Simulation summary

CrGaZn₂ (space group P4/mmm, tetragonal) by r2SCAN → L* (CIELAB colour) 80, CIELAB red-green coordinate a* -2, CIE 1976 b* coordinate -5, CIELAB chroma 5
Ni₂PdTe₂ (space group C2/c, monoclinic) by r2SCAN → nearest-neighbour Ni–Te distance 2.50 Å, nearest-neighbour Ni–Pd distance 2.71 Å
Hf2ZrInB (space group P4/mmm) by r2SCAN → per-atom electron population of the occupied Hf(5d) states 2.9, hafnium 5d band centre (filled states only, Fermi level at zero) -2.27 eV, per-atom electron population of the occupied Zr(4d) states 3.0, zirconium 4d band centre (filled states only, Fermi level at zero) -2.18 eV, per-atom electron population of the occupied In(5s) states 1.1, indium 5s band centre (filled states only, Fermi level at zero) -6.22 eV
LiMgPdSn-type CoFeMnSi by r2SCAN → magnetization M 1.0 μB per atom; vs observed: saturation moment per atom = 1.025 μB (5 K, SQUID magnetometry)
Ag2SeO3 (space group P21/c) by r2SCAN → average atomic basin volume of silver from Bader analysis 18.2 Å3, average atomic basin volume of selenium from Bader analysis 14.0 Å3, average atomic basin volume of oxygen from Bader analysis 12.3 Å3
Am₅O₁₂Ta₂ (space group C2/m, monoclinic) by r2SCAN → per-atom electron population of the occupied Am(6d) states 1.1, americium 6d band centre (filled states only, Fermi level at zero) -4.94 eV, per-atom electron population of the occupied Am(5f) states 6.3, americium 5f band centre (filled states only, Fermi level at zero) -0.87 eV, per-atom electron population of the occupied Ta(5d) states 2.4, tantalum 5d band centre (filled states only, Fermi level at zero) -6.92 eV
Sr2Pt3Al9 (space group Cmcm) by r2SCAN → enthalpy of formation -0.8 eV/atom
FeNb₃Ta₂ (space group Cmmm, orthorhombic) by r2SCAN → elastic constant C44 57.3 GPa, elastic constant C55 23.9 GPa, elastic constant C66 65.3 GPa
SrCaAg2F6 (space group P21/c) by r2SCAN → shear modulus 16.7 GPa, modulus of elasticity 45.9 GPa, lateral contraction ratio ν 0.37, D_calc 4.75 g cm⁻³, bulk modulus (K) 59.2 GPa, universal anisotropy factor A_U 0.91
Cu₆InY₁₂ (space group Im-3, cubic) by r2SCAN → Y-4d N(E_F) per eV per Y atom 0.46, Cu-3d N(E_F) per eV per Cu atom 0.066, In-5s N(E_F) per eV per In atom 0.023, In-5p N(E_F) per eV per In atom 0.20
Au₂IRb₃ (space group I4/mmm, tetragonal) by r²SCAN with spin–orbit coupling → energy separation of the spin-split valence bands 0.00 meV, linear-in-k valence-band spin-splitting parameter 0.00 eV Å, spin splitting Δ_CB 0.00 meV, k-linear conduction-band spin-splitting coefficient 0.00 eV Å
K4LaNp3S8 (space group R-3m) by r²SCAN+rVV10 → per-atom electron population of the occupied Np(5f) states 4.2, normalized first moment of the occupied Np 5f projected density of states about the VBM -0.67 eV, per-atom electron population of the occupied S(3p) states 4.8, normalized first moment of the occupied S 3p projected density of states about the VBM -3.18 eV
K2BaCeSe4 (space group P2/m) by r²SCAN+rVV10 shifted to the HSE06 gap → refractive index (589 nm, 35° from c) 2.40, refractive index along the b axis at 589 nm 2.88, RI at 589 nm (vibration direction 16° from a) 2.96
Ag₄CuZn₅ (space group P4/mmm, tetragonal) by r2SCAN → per-atom electron population of the occupied Cu(3d) states 9.8, copper 3d band centre (filled states only, Fermi level at zero) -3.42 eV, per-atom electron population of the occupied Ag(4d) states 9.9, silver 4d band centre (filled states only, Fermi level at zero) -5.42 eV, per-atom electron population of the occupied Zn(3d) states 10, zinc 3d band centre (filled states only, Fermi level at zero) -7.83 eV
Ni₂Pt (space group Immm, orthorhombic) by r2SCAN → ε′(633 nm) -17, Im(ε) at 633 nm 25
Bi₃InO₁₆Ta₄ (space group P1, triclinic) by r²SCAN with spin–orbit coupling → bandgap (r2SCAN, SOC included) 3.11 eV